First-principles data

Q: What does PET-OMat-S (machine-learned potential) give for Nb3WC2 in Cm (+1% uniaxial strain along [001])?
A: The cell volume per atom is 13.9 Å³/atom.

Task: estimate the LDA result for NbWTe4 in P-6m2 (+1% [1-100] uniaxial strain).
Answer: DOS within ~0.2 eV of E$_F$ 0.569 states/eV per atom

Q: What does PBEsol+U give for KFeSe$_2$ in C2/c?
A: The net magnetization is 0.00 Bohr magnetons per atom.

Q: What does PBE give for WCrO$_6$ in P4/mmm?
A: The DOS within ~0.2 eV of E$_F$ is 0.399 states/eV per atom, the spin polarisation of the electronic states near the Fermi level is -31.27 % and the largest single-site spin moment (m$_{max}$) is 0.212 μ_B.

Task: estimate the rigid-ion Morse (force field) result for argutite (germania) (+1% (100) biaxial strain).
Answer: cell volume per atom 9.5 Å³/atom
In the lab, unstrained GeO2 (P42/mnm) shows a volume of 9.21 Å³/atom (diffraction).

Q: What does PBEsol+SOC give for nitinol in P4/nmm?
A: The DOS within ~0.2 eV of E$_F$ is 1.244 states/eV per atom.

Task: estimate the PET-OMat-S (machine-learned potential) result for WTiN in Pmn2$_1$.
Answer: cell volume per atom 12.2 Å³/atom

Task: estimate the MACE-MPA-0 (machine-learned potential) result for Pt$_5$RuGe$_2$Si in Pm.
Answer: cell volume per atom 15.2 Å³/atom

Task: estimate the BLYP result for wurtzite indium nitride (remark: doubtful: it includes the strain energy of another functional's geometry).
Answer: ΔE$_f$ 0.06 eV atom⁻¹
In the lab, it shows a formation enthalpy of -21 kJ/mol (wurtzite, 298 K).

Task: estimate the rev-vdW-DF2 result for Fe$_5$Co$_2$Ni$_3$ in P4/mmm.
Answer: net magnetization 1.78 Bohr magnetons per atom

Q: What does mBJ give for ordered HfSnS$_{3.5}$Se$_{0.5}$ in Cm (+3% uniaxial strain parallel to [001])?
A: The calculated bandgap energy is 0.84 eV.

Task: estimate the PBEsol+D3 result for wurtzite cadmium telluride.
Answer: cell volume per atom 33.4 Å³/atom
In the lab, CdTe (F-43m) shows a volume of 34.01 Å³/atom (diffraction).

Task: estimate the MACE-MPA-0 (machine-learned potential) result for SnAl$_2$HfO$_6$ in P4/mmm (remark: without LO-TO splitting).
Answer: ω$_{max}$(Γ) 859 cm-1

Task: estimate the PET-OMat-S (machine-learned potential) result for PdRuSi in Amm2 (remark: without LO-TO splitting).
Answer: ω$_{max}$(Γ) 402 cm-1

Q: What does CHGNet 0.3.0 (machine-learned potential) give for ordered Hf$_{0.5}$Ti$_{0.5}$N in P$\bar{6}$m2?
A: The cell volume per atom is 10.7 Å³/atom.

Q: What does PBE give for ordered Zr$_{0.25}$Hf$_{0.75}$O$_2$ in P2/m (lattice parameters set to ZrTi$_3$O$_8$ values)?
A: The lowest zone-center optical phonon frequency (negative if imaginary) is 59.85 cm-1.

Task: estimate the PBEsol result for NbMoN$_2$ in P$\bar{6}$m2.
Answer: ΔE$_f$ -0.82 eV atom⁻¹

Task: estimate the PBE0@PBE result for ordered Mg$_{0.5}$Zn$_{0.5}$O in Pmc2$_1$.
Answer: calculated bandgap energy 4.61 eV
In experiments on Mg0.5Zn0.5O (alloy), the band gap is 4.5 eV (film, metastable solid solution).

Task: estimate the r²SCAN+rVV10 result for boron nitride in F$\bar{4}$3m.
Answer: bulk modulus B$_0$ 394 GPa
Experiment gives BN (F-43m) a bulk modulus of 377 GPa (synchrotron powder diffraction in a diamond anvil cell to 66 GPa).

Q: What does rev-vdW-DF2 give for ordered GeS$_{0.5}$Se$_{0.5}$ in P2$_1$/m?
A: The direction-averaged hole mass m$_h$ (harmonic mean) is 0.477 m₀.

Q: What does PBE give for ordered Ba$_{0.5}$Ca$_{0.5}$TiO$_3$ in P4/mmm (lattice parameters set to BaSrTi$_2$O$_6$ values)?
A: The calculated bandgap energy is 1.76 eV.

Q: What does PBEsol give for Rb$_2$PdC$_2$ in P$\bar{3}$m1?
A: The calculated direct gap E$_g$,dir is 1.516 eV.
When Rb2PdC2 (P-3m1) is measured, the smallest direct gap is 2.77 eV (powder, diffuse reflectance).

Task: estimate the SevenNet-l3i5 (machine-learned potential) result for AgAl$_4$ in P$\bar{6}$m2.
Answer: cell volume per atom 16.7 Å³/atom

Q: What does PBE+U give for Gd$_6$Ti$_2$B$_5$ in R$\bar{3}$m?
A: The net magnetization is 3.58 Bohr magnetons per atom.

Task: estimate the r2SCAN result for δ-tungsten mononitride in P$\bar{6}$m2.
Answer: DOS within ~0.2 eV of E$_F$ 0.494 states/eV per atom and Fermi-surface average of v$_F$ 7.287 10⁵ m/s

Q: What does PBE give for ordered W$_{0.5}$Mo$_{0.5}$N in Pmm2 (+0.75% uniaxial strain parallel to [100])?
A: The DOS within ~0.2 eV of E$_F$ is 0.538 states/eV per atom, the Fermi-surface average of v$_F$ is 5.306 10⁵ m/s, the strain energy is 0.916 meV atom⁻¹ and the uniaxial normal stress (compression negative) is 3.838 GPa.

Q: What does PW91 give for a two-dimensional structure of ordered Mo$_{0.25}$W$_{0.75}$S$_{0.5}$Se$_{1.5}$ (under an in-plane biaxial strain of +1.5%) (remark: doubtful)?
A: The electron affinity χ is 3.86 eV.

Task: estimate the GW (G₀W₀@PBE) result for rock-salt NaBr in Fm-3m (-3.6% biaxial strain in the (001) plane, other dimensions held).
Answer: calculated direct gap E$_g$,dir 6.963 eV
In experiments on unstrained NaBr (Fm-3m), the band gap is 7.7 eV (single crystal).

Task: estimate the MACE-MPA-0 (machine-learned potential) result for FeCo$_2$Ni in Pmm2.
Answer: cell volume per atom 11.2 Å³/atom

Task: estimate the r2SCAN result for IrCu$_3$Al$_8$ in C222 (-1.5% (010) biaxial strain).
Answer: cell volume per atom 14.5 Å³/atom

Task: estimate the MACE-MPA-0 (machine-learned potential) result for TaMo$_7$N$_8$ in P3m1 (remark: without LO-TO splitting).
Answer: ω$_{max}$(Γ) 635 cm-1

Task: estimate the PBE+U result for Rb2KMnF5 in P4/mbm.
Answer: largest single-site spin moment (m$_{max}$) 4.610 μ_B